Formula & Space group & System & Method & Calculated smallest direct gap [eV] & expt. \\
\hline
alpha-LiGaO2 & R-3m & +2.4% uniaxial strain along [11-20] & GW (G₀W₀@PBE) & 6.036 & LiGaO2 (Pna21): optical gap 5.6 eV (at an unstated temperature, on a sample made by ion exchange) \\